First-principles data

When the (111) surface of Sc3BO6 (Cmc21) is calculated with r2SCAN+rVV10, the surface energy is 1.43 J/m2.
When pyrochlore FeF3 is calculated with r2SCAN+U, the bulk modulus is 59 GPa. As measured, FeF3 (R-3c) has a bulk modulus of 14 GPa (time-of-flight neutron powder diffraction to 8.28 GPa).
When Zn2TiON2 (Cmc21) is calculated with HSE06+D3, the calculated least direct gap is 3.47 eV, the density is 5.20 g/cm³ and the energy above competing phases is 48 meV/atom.
We ran optB86b-vdW on CuSr (P6_3/mmc, No. 194) and found that its energy of formation is -0.12 eV/atom.
When Ru2ZrY (212) (P4/mmm, No. 123) is calculated with PBEsol, the surface energy is 2.16 J/m2.
We ran r2SCAN on InSc5 (Cmmm, No. 65) and found that its net moment is 0.00 μB/atom.
When Ta4Fe3 (P6/mmm) is calculated with r2SCAN, the volume is 15.0 Å³/atom.
We ran r2SCAN+rVV10 on In9Ni2Na (P6/mmm, No. 191) and found that its elongation of the equilibrium shape is 1, its flatness of the equilibrium shape is 1.094, its share of the equilibrium shape on its main form of face is 43 %, its mean surface energy of the equilibrium shape is 0.70 J/m², its formation energy of a 5 nm particle is -0.017 eV per atom and its sphericity of the equilibrium shape is 0.96.